ordered Sn0.375Ge0.375Si0.25 (Pm, #6), Tl on the Sn site (next to 2 Ge, 1 Si and 1 Sn), on 1 of 12 sublattice sites / MACE-MPA-0 (machine-learned potential) / substitution energy: 0.86 eV
AuGa(11-20) slab (P63/mmc, #194), d_slab = 7.7 Å / DFT-PBEsol / E_vac − E_F: 4.41 eV
YZnNiGe2(100) slab (I-4m2, #119), d_slab = 6.0 Å / DFT (LDA) (remark: doubtful) / DOS near E_F (about ±0.2 eV): 0.576 states/eV per atom
IrCo2NiAl4 (R-3m, #166), Zn on the Al site (next to 6 Al, 4 Co, 3 Ir and 1 Ni), on 1 of 16 sublattice sites / SOGGA (remark: doubtful: it includes the strain energy of another functional's geometry) / substitution energy: 1.18 eV
six-layer hexagonal BaRuO3 / DFT-r2SCAN / a-axis lattice constant: 5.720 Å / c-axis lattice parameter: 14.01 Å; vs measured: a = 5.713, c = 14.05 Å (6-layer polytype, diffraction)
TaWMo3N5 (P3m1, #156) / r2SCAN+rVV10 / DOS near E_F (about ±0.4 eV): 0.484 states/eV per atom
MnIn2S2Se2 (Cm, #8) / DFT-PBEsol / a-axis lattice constant: 6.905 Å / b-axis lattice constant: 4.046 Å / c-axis lattice parameter: 12.08 Å
BiTeS (C2/m), (001) surface, 22.5 Å film / BLYP / electron affinity χ: 4.04 eV
Ba2Pt3PdGa4 (C222, #21), neutral Pt antisite on the Ga site (site 2 of 3), relative to the pure elements, supercell of 30 atoms / DFT-PBEsol / formation enthalpy: 0.71 eV
LaPdHg (P-62m), (10-10) surface, 6.7 Å film / rev-vdW-DF2 / calculated energy band gap: 0.00 eV
Fe2CoAl4 (I4/mmm, #139), neutral Co monovacancy, relative to the pure elements, supercell of 28 atoms / DFT-PBEsol / formation enthalpy: 1.19 eV
LuNiGa2 (Cmcm) / optB88-vdW / calculated energy band gap: 0.00 eV
Cu3Sn (P63/mmc, #194), Y on the Sn site, on 1 of 6 sublattice sites / r2SCAN+SOC (remark: doubtful) / substitution energy: -0.30 eV
CoSe (R-3m, #166), sheet, 1L nanosheet / rVV10 / energy of cleavage: 0.44 J/m2
TaCo2B4 (Immm) / r2SCAN+rVV10 / DOS near E_F (about ±0.2 eV): 0.257 states/eV per atom
IrAlO4 (I41md) / DFT-r2SCAN / E_f: -1.88 eV per atom
InAl2As3(100) slab (Cmc21, #36), d_slab = 12.3 Å / WC (remark: doubtful: it includes the strain energy of another functional's geometry) / surface energy σ: 0.73 J/m2
PtPd5 (P-6m2) / EAM (force field) / volume per atom: 14.8 Å^3/atom
ordered ZrIn0.5Al0.5(100) slab (I-4m2, #119), d_slab = 8.3 Å / DFT (LDA) / E_vac − E_F: 4.06 eV
PdAu4In (C2/m), (100) surface, 8.7 Å film / DFT-r2SCAN / surface energy σ: 1.05 J/m2
Sn3CuO4, F on the O site (next to 4 Sn) in a sheet, on 1 of 16 sublattice sites / HISS (remark: doubtful) / E_vac − E_F: 4.82 eV
Ta2RuNiSi2 (R3m, #160) / MACE-MPA-0 (machine-learned potential) / volume per atom: 16.3 Å^3/atom
TaSeS (Cm, #8) / r2SCAN+D3(BJ) / DOS near E_F (about ±0.4 eV): 0.472 states/eV per atom
Hf2ZrS4Se2 (Cm), sheet, 1 layer / HSE06+D3 / calculated E_g (direct): 1.723 eV / hole effective mass (harmonic mean over directions): 0.235 m0
L12 FePt3 / DFT-PBEsol / DOS near E_F (about ±0.4 eV): 1.116 states/eV per atom / degree of spin polarisation around E_F: -40.15 % / highest spin magnetic moment among all atomic sites: 3.183 Bohr magnetons / magnetocrystalline anisotropy energy (positive for an easy axis): 0.000 meV per atom / magnetocrystalline anisotropy constant K (K > 0 for an easy axis): 0.000 MJ/m³ / orbital contribution to the magnetic moment of the most magnetic element: 0.079 Bohr magnetons; vs measured: ordered moment = 3.3 μB (for Fe, neutron diffraction); FePt3 (chemically disordered, Fm-3m): magnetic anisotropy constant = 0.006 MJ/m³ (film, uniaxial Ku, disordered by ion irradiation)
Sc5Ag4Al(110) slab (P4/mmm, #123), d_slab = 9.6 Å / DFT (LDA) / E_vac − E_F: 3.88 eV
BaNCOI (Pnma), (001) surface, 11.8 Å film / DFT-HSE06 / calculated energy band gap: 5.00 eV
SrFeCr2O8 (P-3, #147), N on the O site (1-fold site), on 1 of 24 sublattice sites / DFT-r2SCAN / a-axis lattice constant: 5.418 Å / c-axis lattice parameter: 6.759 Å / mean distance between the dopant and the closest atom: 1.580 Å / relative change in volume per atom: 0.582 %
ScSiSe3, Tl on the Si site in a sheet, on 1 of 8 sublattice sites / DFT-PBEsol / electron affinity χ: 5.40 eV
K2SrCd2O4 (C2/m), (010) surface, 5.6 Å film / HISS / calculated energy band gap: 3.34 eV
BaIrPtS5O (P1, #1) / DFT-HSE06 / calculated energy band gap: 0.44 eV
SrZrGe2O7 (C2, #5), Sb on the Ge site, on 1 of 6 sublattice sites / r2SCAN+D3(BJ) / total spin magnetic moment of the cell: 1 Bohr magnetons / highest spin magnetic moment among all atomic sites: 0.179 Bohr magnetons